DFT results

[MACE-MPA-0 (machine-learned potential)] CrReNi8 (P4/m): Voigt–Reuss–Hill shear modulus = 110.2 GPa, VRH-averaged elastic modulus E = 283.8 GPa, elastic tensor component C11 = 343.9 GPa, elastic tensor component C12 = 147.2 GPa, elastic tensor component C13 = 176.3 GPa, elastic tensor component C33 = 315.2 GPa
[PBEsol] ordered W0.5Mo0.5Ru (Pmmm), in the WMoPt2 lattice: electronic density of states near the Fermi level (within about 0.2 eV) = 1.218 states/eV per atom, avg. Fermi velocity vF = 4.334 10⁵ m/s
[LDA] orthorhombic Sb2Se3 (Pnma): mean atomic volume = 26.1 Å^3/atom; vs measured: volume = 27.09 Å³/atom (diffraction)
[HSE06] orthorhombic PtSi (Pnma): formation energy from the elements = -0.80 eV atom⁻¹; vs measured: formation enthalpy = -120 kJ/mol (298.15 K)
[PBEsol] TiSi2C3 (P3m1) (remark: doubtful): effective mass of electrons = 1.00 m_e
[LDA] Hf3SiO8 (P-43m), on the lattice of Hf3GeO8: theoretical band gap = 4.17 eV
[LDA (VWN)] Cr3FeAl4 (P4/mmm) (remark: not the ground state): net magnetization = 1.00 μB/atom
[PBEsol] CaP2 (P21/m), in the CaAs2 lattice: mean nearest-neighbor separation = 2.523 Å, average distance from the P site to its 2 nearest neighbors = 2.309 Å
[r2SCAN] NbAu4 (I4/m), -1.6% [001] uniaxial strain: mean atomic volume = 17.4 Å^3/atom
[SevenNet-0 (machine-learned potential)] ordered Cu3Sn0.5Ge0.5 (P-6m2): lowest zone-center optical phonon frequency (negative if imaginary) = 47.54 cm^-1
[PBEsol] Ba2TiS2Se2 (I4/mmm): mean atomic volume = 25.8 Å^3/atom
[PET-OMat-S (machine-learned potential)] Ag2NaLiZn2Se4 (C222): formation energy from the elements = -0.53 eV atom⁻¹